Computed values

When Nb in Im-3m (at 10 GPa) is calculated with DFT (PBEsol), the calculated band-gap energy is 0.00 eV. In the lab, Nb (Im-3m) at ambient pressure shows a band gap of 0 eV (a metal, no gap).
When Te in Pm-3m (under an applied pressure of 4 GPa) is calculated with DFT (PBEsol), the calculated band-gap energy is 0.00 eV. Measurements on Te (P3121) at ambient pressure find a band gap of 0.33 eV.